Q: What does LDA give for MoVC (space group P21/m)?
A: The DOS within ~0.2 eV of E_F is 0.486 states/eV per atom.

Q: What does PBEsol give for Mg6PbO8 (space group Fm-3m)?
A: The static k value is 11.8.

Task: estimate the RS-DDH result for rhombohedral CuAgS2C2O6F6 (space group R3, no. 146).
Answer: calculated E_gap 6.11 eV

Q: What does PET-MAD-S 1.6+D3(BJ) (machine-learned potential) give for tetragonal yttrium vanadate (space group I41/amd, no. 141)?
A: The average lattice thermal conductivity at 300 K is 9.102 W/(m·K), the in-plane (⊥ c) lattice thermal conductivity at 300 K is 7.497 W/(m·K), the lattice thermal conductivity parallel to c (300 K) is 12.31 W/(m·K) and the isotopically pure lattice thermal conductivity κ_pure at 300 K, averaged over x, y and z is 9.114 W/(m·K).
Experimentally, it has a thermal conductivity of 7 W/(m K) (single crystal, along a, undoped, approximate literature average), a thermal conductivity of 8.9 W/(m K) (in the basal plane, 295 K, quasi-one-dimensional flash method) and a thermal conductivity of 9.5 W/(m K) (single crystal, along c, undoped, approximate literature average).

Q: What does r2SCAN give for trigonal In2Ga2As3Sb (space group P3m1, no. 156)?
A: The volume per atom is 27.2 Å³ per atom.

Q: What does HSE06 give for NaGaBr3 (space group C2/m)?
A: The calculated minimum direct band gap is 4.283 eV.

Q: What does OFR2 give for trigonal VWCN (space group P3m1, no. 156) (-0.8% uniaxial strain along [11-20])?
A: The DOS within ~0.2 eV of E_F is 0.191 states/eV per atom and the Fermi-surface average of v_F is 2.761 10⁵ m/s.

Task: estimate the r2SCAN result for monoclinic HfTi5Mo2Ga4 (space group C2/m, no. 12) (+1.6% biaxial strain in the (001) plane).
Answer: lowest zone-centre optic mode frequency (negative when imaginary) 84.47 1/cm

Task: estimate the PBEsol result for W2CuRuIr2Rh2 (space group C222).
Answer: volume per atom 13.9 Å³ per atom

Task: estimate the r²SCAN-L result for trigonal Cs2LiGaCl6 (space group P-3m1, no. 164).
Answer: calculated minimum direct band gap 3.711 eV

Q: What does SevenNet-0 (machine-learned potential) give for tetragonal Ca3PIBr2 (space group P4/mmm, no. 123)?
A: The E_f is -1.74 eV atom⁻¹.

Q: What does PBEsol give for Ti6Al2As (space group P-62m)?
A: The volume per atom is 16.3 Å³ per atom.